Benchmark for C6H15Cu6NS5 (P-1)

Volume: calculated: r2SCAN+rVV10 11.39 Å³/atom | lab: 12.21 Å³/atom (293 K, diffraction)